{"compound": "monoclinic BaZrAs2O8", "space_group": "C2/m", "system": "same cell size and shape as BaTiAs2O8", "method": "HSE06 hybrid DFT", "computed minimum vertical band gap [eV]": 5.883}
{"compound": "trigonal Sn3PtS6Se2", "space_group": "P3m1", "method": "DFT-LDA", "remark": "doubtful: the gap is so narrow that the bands may be crossed or inverted", "computed minimum vertical band gap [eV]": 1.177}
{"compound": "Al2Se2ClBr", "space_group": "Cm", "system": "on the lattice of Al2Te2ClBr", "method": "TASK", "computed minimum vertical band gap [eV]": 4.467}
{"compound": "trigonal RbMgAsCl6", "space_group": "P312", "method": "DD-PBE0", "computed minimum vertical band gap [eV]": 5.880}
{"compound": "Al4HfTiO10", "space_group": "Amm2", "method": "HSE06 hybrid DFT", "computed minimum vertical band gap [eV]": 5.149}
{"compound": "tetragonal Ba2MgF6 (barium magnesium fluoride)", "space_group": "I4/mmm", "method": "WC", "computed minimum vertical band gap [eV]": 6.855}
{"compound": "alpha-N", "space_group": "Pa-3", "system": "at 2 GPa", "method": "r2SCAN+D3(BJ)", "computed minimum vertical band gap [eV]": 7.595, "expt.": "N2 (Pa-3): optical gap = 8.5 eV (film, 6 K, VUV absorption)"}
{"compound": "rhombohedral SrMgNH", "space_group": "R3m", "method": "HSE06 hybrid DFT", "computed minimum vertical band gap [eV]": 3.045}